* tetragonal IK2NaO [P4/mmm]: GGA-PBEsol shear modulus (Hill average) 16.04 GPa, Young's modulus (Hill average) 39.32 GPa, elastic constant C11 45.17 GPa, elastic constant C12 7.24 GPa, elastic constant C13 14.71 GPa
* tetragonal CaO4Ru [I4_1/a], (001) biaxial strain, ε = -0.5%: HSE strain normal to the (001) plane 0.430 %
* ilmenite-type calcium stannate: r²SCAN (remark: without LO-TO splitting) top optical phonon 623 cm⁻¹
* tetragonal IrO4W [I4_1md]: PBEsol+SOC net moment 0.0 μB per atom
* tetragonal CuHfSc4 [P4/mmm]: rev-vdW-DF2 (remark: doubtful: it includes the strain energy of another functional's geometry) energy of formation -0.1 eV per atom
* orthorhombic AuRuZnZr [Pmmm]: SG4 energy of formation -0.4 eV per atom
* Ag3In2GaO6 [C2/m]: TASK computed band gap 1.5 eV
* tetragonal CaGe3Mg4 [P4/mmm]: MS1 energy of formation -0.4 eV per atom
* cubic Cu4PtTa [F-43m]: HISS (remark: without LO-TO splitting) top optical phonon 385 cm⁻¹
* orthorhombic SiC (silicon carbide) [Imm2], (100) biaxial strain, ε = +1.6%: GGA-PBEsol (remark: without LO-TO splitting) top optical phonon 880 cm⁻¹ [experimental value: unstrained SiC (3-layer polytype, F-43m): highest zone-centre phonon = 795 cm⁻¹ (Raman)]
* tetragonal Co2HfV [P4/mmm]: HSE computed band gap 0.0 eV
* tetragonal As2CuGe [I-42d]: rVV10 (remark: doubtful: it includes the strain energy of another functional's geometry) energy of formation 0.0 eV per atom
* monoclinic MgSe7Y4 [Cm]: mBEEF mean electron mass 0.55 electron masses
* tetragonal AuLaSi [I-4m2]: GGA-PBEsol lowest optical phonon at the zone centre (negative if imaginary) 61.87 cm⁻¹, resistivity from phonons at 300 K (in the basal plane) 69.16 μΩ cm, resistivity from phonons at 300 K (along c) 136.8 μΩ cm, electron-phonon coupling constant λ 0.587, electrons' mean free path at 300 K 2.828 nm
* Ca3Se2Te [P-3m1], at 2 GPa: r²SCAN volume 27 Å³ per atom
* BaOsO3 [Pm-3m]: r²SCAN lattice constant a 4.014 Å, density 9.643 g/cm³, mean distance to the nearest neighbour 2.173 Å, shortest distance from O to its first shell of neighbours 2.007 Å, longest distance from O to its first shell of neighbours 2.007 Å [experimental value: a = 4.026 Å (polycrystal)]
* VTiWSi6 [P2]: SCAN density of states within about 0.2 eV of the Fermi level 0.379 states/eV per atom
* tetragonal Ag4SbSn [P4/mmm]: rMS-RPBEl energy of formation 0.0 eV per atom
* trigonal Al6As3PSb2 [P3m1]: r²SCAN lowest optical phonon at the zone centre (negative if imaginary) 39.63 cm⁻¹, mean lattice thermal conductivity at 300 K 35.07 W/(m K), lattice thermal conductivity across the c axis at 300 K 42.84 W/(m K), mean lattice thermal conductivity at 300 K with a single isotope of each element 35.60 W/(m K)
* monoclinic WF3 (tungsten trifluoride) [C2/m], (001) biaxial strain, ε = +2.4%: r²SCAN+rVV10 longest distance from W to its first shell of neighbours 2.067 Å, strain normal to the (001) plane -1.382 %
* Si3GeC6 [Cm], -1.5% biaxial strain in the (100) plane: OFR2 volume 10 Å³ per atom
* TaMoRhPt [Pmmm]: DFT-LDA density of states within about 0.2 eV of the Fermi level 0.527 states/eV per atom, mean Fermi velocity 6.045 10⁵ m/s
* rhombohedral Pb2SiSn [R3m]: r²SCAN elastic Debye temperature 175.1 K
* Ga2SSe2 [Imm2]: DFT-LDA energy of formation -0.6 eV per atom
* trigonal AlGa2Li3O6 [P-31m]: GGA-PBEsol mean electronic relative permittivity 3.528, long-wavelength refractive index (mean over directions) 1.878, birefringence (extraordinary less ordinary index) -0.127
* cubic GeV7 [Pm-3]: GGA-PBEsol density of states within about 0.2 eV of the Fermi level 0.925 states/eV per atom, shear modulus (Hill average) 88.89 GPa, Young's modulus (Hill average) 231.9 GPa, elastic constant C11 312.9 GPa, elastic constant C12 140.0 GPa, elastic constant C44 90.56 GPa
* rhombohedral BeCd4S2Se3 [R3m]: r²SCAN+D3(BJ)-ATM mean electron mass 0.14 electron masses
* orthorhombic Fe5Ga [Cmmm]: HSE volume 13 Å³ per atom
* orthorhombic LaNNiO [Pmmm]: GAM density of states within about 0.4 eV of the Fermi level 0.642 states/eV per atom
* orthorhombic CdNZr2 [Cmcm]: AM05 (remark: doubtful: it includes the strain energy of another functional's geometry) energy of formation -1.1 eV per atom
* Ni4In5Sn3 [P-43m]: HSE computed band gap 0.0 eV
* monoclinic ZrTiO4 (zirconium titanate) [C2], (001) biaxial strain, ε = +3%: r²SCAN longest distance from O to its first shell of neighbours 2.246 Å, strain normal to the (001) plane -3.167 %